Crystal & Symmetry & System & Functional & Remark & Result & experiment \\
\hline
AgNCO & No. 63 & - & HISS & - & calculated E_g (direct) 4.077 eV & - \\
UNi2P2 & P4/nmm & - & LDA & - & mean atomic volume 13.5 Å3/atom & - \\
ZnHg2SSe2 & P3m1 & - & HSE06 & doubtful: it includes the strain energy of another functional's geometry & formation energy from the elements -0.19 eV atom⁻¹ & - \\
NbMoAuAl5 & Pmm2 & - & r2SCAN & - & a 3.719 angstrom; b-axis length 3.812 angstrom; cell parameter along the c axis 8.792 angstrom; theoretical density 6.937 g/cm³; average distance from each atom to its closest neighbor 2.668 angstrom & - \\
CuPbS3 & No. 11 & - & r2SCAN+rVV10 & doubtful: the cell's symmetry or starting geometry may have kept it from a lower structure & average distance from the Pb site to its 4 nearest neighbors 2.825 angstrom & - \\
Ru3Ni2Cu & No. 99 & (001) in-plane biaxial strain of -1.5% & r2SCAN & - & mean atomic volume 12.2 Å3/atom & - \\
YNiIn & C2/m & - & PET-OMat-S (machine-learned potential) & - & min. optical phonon freq. at Γ (imag. as negative) 72.77 1/cm & - \\
Sc2PtPdGa2 & P-6m2 & on the lattice of Ti2PtPdGa2 & PBEsol & - & mean density of states in a window of roughly ±0.2 eV centred on E_F 0.572 states/eV per atom & - \\
A-type yttrium(III) oxide & - & - & QSGW & - & calculated energy band gap 7.18 eV & Y2O3 (Ia-3): band gap 5.7 eV \\
WIrNi4 & No. 216 & - & WC & doubtful: it includes the strain energy of another functional's geometry & formation energy from the elements -0.11 eV atom⁻¹ & - \\
KClF6 & R-3m & +1.6% biaxial strain in the (11-20) plane & PBEsol & - & strain energy E_s -0.056 meV per atom; mean biaxial stress (tension positive) 0.471 GPa & - \\
C4H10Cl2N10Zn & No. 15 & (001) in-plane biaxial strain of +3.6%, no out-of-plane cell relaxation & HSE06+D3 & - & calculated E_g (direct) 5.738 eV; strain energy E_s 1.645 meV per atom; mean biaxial stress (tension positive) 0.795 GPa & - \\
AmOCl & P4/nmm & - & HSE06 & - & net spin moment 2.00 μB per atom & - \\
CrGa & No. 221 & - & WC & - & net spin moment 0.00 μB per atom & - \\
Sc2V2O7 & No. 12 & moments aligned ferromagnetically & r2SCAN & - & maximum atom-resolved spin moment 1.030 Bohr magnetons & - \\
IrYF6 & No. 148 & - & PBEsol & - & static dielectric constant κ 5.3 & - \\
InB2Al4N7 & No. 160 & - & PBEsol & - & formation energy from the elements -0.90 eV atom⁻¹ & - \\
Ag5In4 & No. 71 & in the unit cell of Ag5Al4 & r2SCAN & - & mean density of states in a window of roughly ±0.2 eV centred on E_F 0.313 states/eV per atom & - \\
sodium thiochromite & No. 164 & in the unit cell of NaRhS2 & r2SCAN+SOC & - & maximum atom-resolved spin moment 3.076 Bohr magnetons; maximum absolute local orbital moment 0.017 Bohr magnetons & unstrained NaCrS2 (O3-type layered, rhombohedral, R-3m): ordered moment 3 μB (for Cr, quoted experimental value) \\
Ti2NiLi5 & No. 139 & - & r2SCAN-L & - & mean density of states in a window of roughly ±0.2 eV centred on E_F 0.771 states/eV per atom & - \\
TlNiRhCl6 & No. 162 & - & r2SCAN+rVV10 & - & harmonic mean of the directional hole effective masses 0.742 m_0; maximum atom-resolved spin moment 1.559 Bohr magnetons & - \\
Tl2BaPtO4 & No. 119 & - & r2SCAN & - & mean atomic volume 17.7 Å3/atom & - \\
C6F8O4 & P-1 & at 6 GPa & CHGNet 0.3.0+D3(BJ) (machine-learned potential) & - & mean atomic volume 9.6 Å3/atom & - \\
BAl4AsSb4 & No. 44 & - & mBJ & - & m_e* 0.18 m_0 & - \\